Calculated properties

YIn2Cu3O6 (yttrium indium copper oxide) (C2/m)
functional: DFT (PBEsol)
length of lattice vector a: 5.839 Å
unit-cell parameter b: 10.11 Å
length of lattice vector c: 6.052 Å
mass density: 5.943 g/cm^3
mean distance to the closest neighbouring atom: 1.914 Å
β angle of the conventional unit cell: 108.8 °

CdHf3O4H6 (Fm-3m), at 12 GPa
functional: DFT (PBEsol)
length of lattice vector a: 10.05 Å
mass density: 9.383 g/cm^3
mean distance to the closest neighbouring atom: 1.985 Å
average of the 4 shortest interatomic distances from the Cd site: 2.154 Å

LiNbS3 (lithium niobium sulfide) (R3c), -4.5% biaxial strain in the (0001) plane
functional: DFT (r2SCAN)
length of lattice vector a: 6.015 Å
length of lattice vector c: 17.65 Å
mass density: 3.531 g/cm^3
mean distance to the closest neighbouring atom: 2.324 Å
minimum first-shell coordination distance d_min of Nb: 2.289 Å
distance from niobium to the furthest atom in its first coordination sphere: 2.289 Å

HfZrMo4N6 (P312)
functional: DFT (r2SCAN)
length of lattice vector a: 5.059 Å
length of lattice vector c: 5.751 Å
mass density: 9.609 g/cm^3
mean distance to the closest neighbouring atom: 2.198 Å
minimum first-shell coordination distance d_min of Zr: 2.255 Å
distance from zirconium to the furthest atom in its first coordination sphere: 2.255 Å

Sr2PH (P3m1)
functional: DFT (PBEsol)
length of lattice vector a: 4.402 Å
length of lattice vector c: 6.843 Å
mass density: 2.996 g/cm^3
mean distance to the closest neighbouring atom: 2.690 Å

KLiTa2O6 (R3)
functional: DFT (PBEsol)
length of lattice vector a: 5.542 Å
length of lattice vector c: 13.89 Å
mass density: 6.795 g/cm^3
mean distance to the closest neighbouring atom: 2.018 Å
minimum first-shell coordination distance d_min of Ta: 1.919 Å
distance from tantalum to the furthest atom in its first coordination sphere: 2.071 Å

In2PSb (Cm), -0.5% biaxial strain in the (001) plane
functional: DFT (LDA)
length of lattice vector a: 6.163 Å
unit-cell parameter b: 5.500 Å
length of lattice vector c: 6.206 Å
mass density: 6.913 g/cm^3
mean distance to the closest neighbouring atom: 2.667 Å
minimum first-shell coordination distance d_min of P: 2.652 Å

SnWO5 (Pmn21), +3% uniaxial strain along [100]
functional: DFT (PBE)
length of lattice vector a: 3.931 Å
unit-cell parameter b: 3.888 Å
length of lattice vector c: 13.42 Å
mass density: 6.196 g/cm^3
mean distance to the closest neighbouring atom: 1.902 Å
minimum first-shell coordination distance d_min of Sn: 1.950 Å

α-quartz silica (P3221), -2% uniaxial strain along [0001]
functional: DFT (PBEsol)
length of lattice vector a: 4.972 Å
length of lattice vector c: 5.344 Å
mass density: 2.616 g/cm^3
mean distance to the closest neighbouring atom: 1.620 Å
minimum first-shell coordination distance d_min of O: 1.620 Å
distance from oxygen to the furthest atom in its first coordination sphere: 1.624 Å
lab value: unstrained SiO2 (quartz, P3121): a = 4.916, c = 5.405 Å; unstrained SiO2 (β-quartz (low-temperature, trigonal), P3121): density = 2.65 g/cm³ (298 K)

Sr2Mn2VF12 (strontium manganese vanadium fluoride) (P-1)
functional: PBE+U
length of lattice vector a: 6.111 Å
unit-cell parameter b: 6.599 Å
length of lattice vector c: 6.771 Å

Rb2ScAgBr6 (Fm-3m), +4.5% biaxial strain in the (111) plane
functional: DFT (PBE)
length of lattice vector a: 11.23 Å
mass density: 3.785 g/cm^3
mean distance to the closest neighbouring atom: 2.930 Å
minimum first-shell coordination distance d_min of Sc: 2.685 Å
distance from scandium to the furthest atom in its first coordination sphere: 2.685 Å
(111) out-of-plane strain: -4.486 %

tungsten trisulfide (P6/mmm)
functional: DFT (PBEsol)
length of lattice vector a: 9.031 Å
length of lattice vector c: 4.638 Å
mass density: 4.258 g/cm^3
mean distance to the closest neighbouring atom: 2.324 Å
shortest W nearest-neighbor distance: 2.319 Å

Al3B3N5P (Amm2)
functional: DFT (r2SCAN)
length of lattice vector a: 5.390 Å
unit-cell parameter b: 2.714 Å
length of lattice vector c: 17.99 Å
mass density: 2.705 g/cm^3
mean distance to the closest neighbouring atom: 1.616 Å

GdMn2Ge2 (gadolinium manganese germanide) (I4/mmm)
functional: DFT (PBE)
length of lattice vector a: 3.957 Å
length of lattice vector c: 10.89 Å
mass density: 8.032 g/cm^3
mean distance to the closest neighbouring atom: 2.562 Å
lab value: a = 4.026, c = 10.881 Å (polycrystal, 295 K, powder X-ray diffraction)

CaFe2AlC3 (P63/mmc)
functional: DFT (PBE)
length of lattice vector a: 3.298 Å
length of lattice vector c: 16.90 Å

beta-tin silicon (I41/amd), +2% biaxial strain in the (001) plane
functional: DFT (PBEsol)
length of lattice vector a: 4.864 Å
length of lattice vector c: 2.598 Å
mass density: 3.035 g/cm^3
mean distance to the closest neighbouring atom: 2.517 Å
minimum first-shell coordination distance d_min of Si: 2.517 Å
distance from silicon to the furthest atom in its first coordination sphere: 2.598 Å
lab value: unstrained Si (diamond, Fd-3m): density = 2.32 g/cm³ (295 K)